First-principles data

CdTe (space group R3m) by HSE06 → calculated band-gap energy 1.53 eV [experiment: CdTe (F-43m): band gap 1.44 eV]
hexagonal Be3N2 by LC-ωPBE → calculated band-gap energy 9.84 eV [experiment: Be3N2 (Ia-3): band gap 3.8 eV (film, ellipsometry)]
GaPbIO6 (space group P312), +0.5% biaxial strain in the (0001) plane by DD-r2SCANH → calculated band-gap energy 3.97 eV
CsCdSb (space group P6_3/mmc) by PBEsol (remark: doubtful: the gap is so narrow that the bands may be crossed or inverted) → calculated band-gap energy 0.08 eV
NiSi (space group C2/m), on the lattice of PtSi by HSE06 → calculated band-gap energy 0.00 eV [experiment: unstrained NiSi (Pnma): band gap 0 eV (metallic, no gap)]
SiO2 (space group P21), at 8 GPa by HISS → calculated band-gap energy 8.97 eV [experiment: SiO2 (amorphous, fused silica) at ambient pressure: band gap 9.0 eV (298 K)]
Ga2AlN3 (space group I-4m2) by DD-RSH-CAM → calculated band-gap energy 4.32 eV [experiment: Ga2AlN3 (alloy, P63mc): band gap 4.09 eV (film, photoluminescence peak)]
YRhTe (space group F-43m), -2.4% (111) biaxial strain, out-of-plane dimension fixed by HSE06 → calculated band-gap energy 1.09 eV